DFT results

Q: What does DD-r2SCANH give for Ba3Sc4O9 (space group R3) (on the lattice of Sr3Sc4O9)?
A: The theoretical band gap E_g is 5.82 eV.

Q: What does DFT (LDA) give for ordered Sc0.625Ga0.375N (space group C222)?
A: The hole effective mass (harmonic mean over directions) is 0.454 m0.

Q: What does DFT-HSE06 give for NiCu (space group Pm-3m)?
A: The electronic DOS in a window of about ±0.2 eV centered on the Fermi energy is 0.506 states/eV per atom, the spin polarisation in the vicinity of the Fermi level is -53.31 % and the maximum spin magnetic moment on a single atom is 0.748 Bohr magnetons.

Task: estimate the DFT-r2SCAN result for Pb2SnHf3O9 (space group Cmmm).
Answer: absorption edge at α = 10 μm⁻¹ 3.515 eV, reflectivity at 589 nm 20.36 %, real part of the complex refractive index at 589 nm 2.644, extinction coefficient κ (λ = 589 nm) 0.000 and extinction coefficient κ (λ = 193 nm) 1.732

Task: estimate the DFT-PBEsol result for Lu6TeO12 (space group R-3).
Answer: hole effective mass (harmonic mean over directions) 2.099 m0

Q: What does DFT-PBEsol give for ordered BeS0.5Se0.5 (space group I-42d) (-3% biaxial strain in the (100) plane)?
A: The hole effective mass (harmonic mean over directions) is 0.403 m0, the E_strained − E_unstrained is 15.21 meV per atom and the avg. in-plane stress (+ = tension) is -5.253 GPa.

Q: What does HSEsol give for LiLa2FeO6 (space group R-3) (-1% biaxial strain in the (11-20) plane) (remark: not the ground state)?
A: The magnetic moment per atom is 0.30 Bohr magnetons per atom.

Q: What does DFT (LDA) give for C18H8N4O2 (space group C2/m) (at 4 GPa)?
A: The atomic volume is 7.9 Å3/atom.
When C18H8N4O2 (C2/m) at ambient pressure is measured, the volume is 10.04 Å³/atom (296 K, diffraction).

Q: What does revPBE0 give for Al6Se5S (space group P3m1) (at 1 GPa)?
A: The theoretical band gap E_g is 2.58 eV.

Q: What does DFT-r2SCAN give for Li3GaN2 (space group Ia-3) (-3% biaxial strain in the (110) plane)?
A: The CBM effective mass is 0.38 m0.

Q: What does DFT-r2SCAN give for Pd5Cu (space group Cmmm) (+0.75% biaxial strain in the (001) plane)?
A: The atomic volume is 14.5 Å3/atom.

Task: estimate the vdW-DF2 result for Rb2AgNbO4 (space group I-42m).
Answer: CBM effective mass 0.60 m0

Q: What does DFT-PBEsol give for ScN (space group P-6m2)?
A: The atomic volume is 11.5 Å3/atom.
Measurements on ScN (Fm-3m) find a volume of 11.46 Å³/atom (diffraction).

Task: estimate the DFT-PBEsol result for SrLa2HfO6 (space group R-3).
Answer: hole effective mass (harmonic mean over directions) 1.677 m0, modulus of rigidity (Hill average) 52.67 GPa, VRH Young's modulus 134.3 GPa, single-crystal elastic constant C11 217.1 GPa and single-crystal elastic constant C12 98.78 GPa

Q: What does MACE-MPA-0 (machine-learned potential) give for MnCoP2 (space group P4/mmm) (at 6 GPa)?
A: The modulus of rigidity (Hill average) is 99.93 GPa, the VRH Young's modulus is 277.8 GPa, the Poisson's ratio ν_H in the Hill approximation is 0.390, the longitudinal sound velocity v_l (polycrystalline) is 8.617 km s⁻¹, the aggregate shear-wave velocity V_S is 3.659 km s⁻¹ and the θ_D from the mean sound velocity is 575.9 K.

Q: What does DFT-r2SCAN give for CO2 (space group Fm-3m) (at 6 GPa)?
A: The theoretical band gap E_g is 0.00 eV.